First-principles data

TcSb2 [Pnnm] / r²SCAN+rVV10 / largest atomic moment: 0.78 μB / magnetisation: 0.17 T / size of the spin polarisation at Fermi level: 62 % / lead of parallel spins over the best other order: 26 meV per magnetic atom
Ce2Ir5B2 [#166] / r²SCAN (remark: the magnetic order is undecided) / largest atomic moment: 0.58 μB / magnetisation: 0.07 T / size of the spin polarisation at Fermi level: 8 % / lead of parallel spins over the best other order: 3 meV per magnetic atom
K2MnAs [#129] / r²SCAN / largest atomic moment: 4.02 μB / magnetisation: 0.00 T / size of the spin polarisation at Fermi level: 0.0 % / lead of parallel spins over the best other order: -308 meV per magnetic atom
TiMnSb4 [#97] / r²SCAN / largest atomic moment: 3.77 μB / magnetisation: 0.28 T / size of the spin polarisation at Fermi level: 50 % / lead of parallel spins over the best other order: 94 meV per magnetic atom
ordered Sr0.5Ca0.5 [#164] / r²SCAN+rVV10 / largest atomic moment: 0.11 μB / magnetisation: 0.03 T / size of the spin polarisation at Fermi level: 9 % / lead of parallel spins over the best other order: 67 meV per magnetic atom
MnAl2 [#139] / r²SCAN / largest atomic moment: 3.00 μB / magnetisation: 0.79 T / size of the spin polarisation at Fermi level: 16 % / lead of parallel spins over the best other order: 84.3 meV per magnetic atom
Co2FeAl [#225] / GGA-PBE / largest atomic moment: 2.76 μB / magnetisation: 1.26 T / size of the spin polarisation at Fermi level: 83 % / lead of parallel spins over the best other order: 145 meV per magnetic atom; vs expt.: saturation magnetisation 1.23 T (bulk); CoFe0.5Al0.5 (Pm-3m): ordered moment 2.68 μB (film, 10 nm, for Fe, 300 K, XMCD sum rules)
PuNiGa [P-62m] / r²SCAN / largest atomic moment: 4.67 μB / magnetisation: 0.00 T / size of the spin polarisation at Fermi level: 0.0 % / lead of parallel spins over the best other order: -69 meV per magnetic atom
KCr5Te4Se4 [#12] / r²SCAN / largest atomic moment: 3.06 μB / magnetisation: 0.00 T / lead of parallel spins over the best other order: -6.1 meV per magnetic atom
NbCo2Zn [#225] / r²SCAN+rVV10 / largest atomic moment: 1.35 μB / magnetisation: 0.00 T / size of the spin polarisation at Fermi level: 0.0 % / lead of parallel spins over the best other order: -90 meV per magnetic atom
LaCrO4 [I41/amd] / r²SCAN+U / largest atomic moment: 0.75 μB / magnetisation: 0.00 T / lead of parallel spins over the best other order: -9 meV per magnetic atom
LiVO(PO4) [Pnma] / r²SCAN / largest atomic moment: 0.71 μB / magnetisation: 0.00 T / lead of parallel spins over the best other order: -3 meV per magnetic atom
nickel(III) oxide hydroxide (NiO(OH)) [#31] / r²SCAN+U / largest atomic moment: 1.17 μB / magnetisation: 0.39 T / size of the spin polarisation at Fermi level: 100 % / lead of parallel spins over the best other order: 55.7 meV per magnetic atom
Ag2MnTeO6 [P21/c] / GGA-PBE / largest atomic moment: 2.58 μB / magnetisation: 0.00 T / lead of parallel spins over the best other order: -7.4 meV per magnetic atom
Cs2Fe2AuO3 [P63] / r²SCAN (remark: the magnetic order is undecided) / largest atomic moment: 3.40 μB / magnetisation: 0.00 T / lead of parallel spins over the best other order: -361.6 meV per magnetic atom
CrVO4-type titanium(III) orthophosphate [#63] / r²SCAN / largest atomic moment: 0.66 μB / magnetisation: 0.00 T / lead of parallel spins over the best other order: -38 meV per magnetic atom
Eu(OH)2Br [P21/m] / r²SCAN+rVV10 (remark: the magnetic order is undecided) / largest atomic moment: 6.02 μB / magnetisation: 0.91 T / size of the spin polarisation at Fermi level: 74 % / lead of parallel spins over the best other order: 0.0 meV per magnetic atom
Sr3MnAsF5 [#129] / r²SCAN+U / largest atomic moment: 4.21 μB / magnetisation: 0.00 T / lead of parallel spins over the best other order: -350.2 meV per magnetic atom
ScVO3 [#9] / r²SCAN (remark: the magnetic order is undecided) / largest atomic moment: 1.46 μB / magnetisation: 0.00 T / lead of parallel spins over the best other order: -0.5 meV per magnetic atom
CaMn3Fe3P4 [#187] / r²SCAN / largest atomic moment: 3.18 μB / magnetisation: 0.00 T / size of the spin polarisation at Fermi level: 0.0 % / lead of parallel spins over the best other order: -32.8 meV per magnetic atom
RbCoGe2O6 [#15] / r²SCAN+rVV10 / largest atomic moment: 2.90 μB / magnetisation: 0.00 T / lead of parallel spins over the best other order: -64 meV per magnetic atom
FeCoNiGe [#31] / r²SCAN / largest atomic moment: 3.04 μB / magnetisation: 0.00 T / size of the spin polarisation at Fermi level: 0.0 % / lead of parallel spins over the best other order: -10 meV per magnetic atom
MgFe3O2(PO4)2 [#11] / r²SCAN+U / largest atomic moment: 3.91 μB / magnetisation: 0.00 T / lead of parallel spins over the best other order: -80 meV per magnetic atom
uranium(V) oxide (U2O5) [#194] / r²SCAN / largest atomic moment: 1.42 μB / magnetisation: 0.00 T / size of the spin polarisation at Fermi level: 0.0 %
NaMn2Br6 [#12] / GGA-PBE / largest atomic moment: 3.97 μB / magnetisation: 0.00 T / lead of parallel spins over the best other order: -11 meV per magnetic atom
Ca2VBr2Cl4 [#12] / GGA-PBE / largest atomic moment: 2.45 μB / magnetisation: 0.12 T / lead of parallel spins over the best other order: 0.0 meV per magnetic atom
Cs2NiO2 [I4/mmm] / r²SCAN+rVV10 / largest atomic moment: 1.26 μB / magnetisation: 0.00 T / lead of parallel spins over the best other order: -5 meV per magnetic atom
Cr3WO8 [#65] / r²SCAN+U (remark: the magnetic order is undecided) / largest atomic moment: 2.28 μB / magnetisation: 0.76 T / size of the spin polarisation at Fermi level: 100 % / lead of parallel spins over the best other order: 2 meV per magnetic atom
tetragonal magnesium manganese(III) oxide / r²SCAN+U / largest atomic moment: 3.33 μB / magnetisation: 0.00 T / lead of parallel spins over the best other order: -46 meV per magnetic atom; vs expt.: MgMn2O4 (phase not stated): saturation moment per atom 0.029 μB (4.2 K, approximate)
V2MoO6 [#136] / r²SCAN / largest atomic moment: 1.22 μB / magnetisation: 0.50 T / size of the spin polarisation at Fermi level: 100 % / lead of parallel spins over the best other order: 30 meV per magnetic atom
Rb2FeCrBr6 [Cc] / r²SCAN+U+rVV10 / largest atomic moment: 3.57 μB / magnetisation: 0.00 T / lead of parallel spins over the best other order: -17 meV per magnetic atom
YFeIrO6 [#149] / r²SCAN+U / largest atomic moment: 3.96 μB / magnetisation: 0.00 T / lead of parallel spins over the best other order: -15 meV per magnetic atom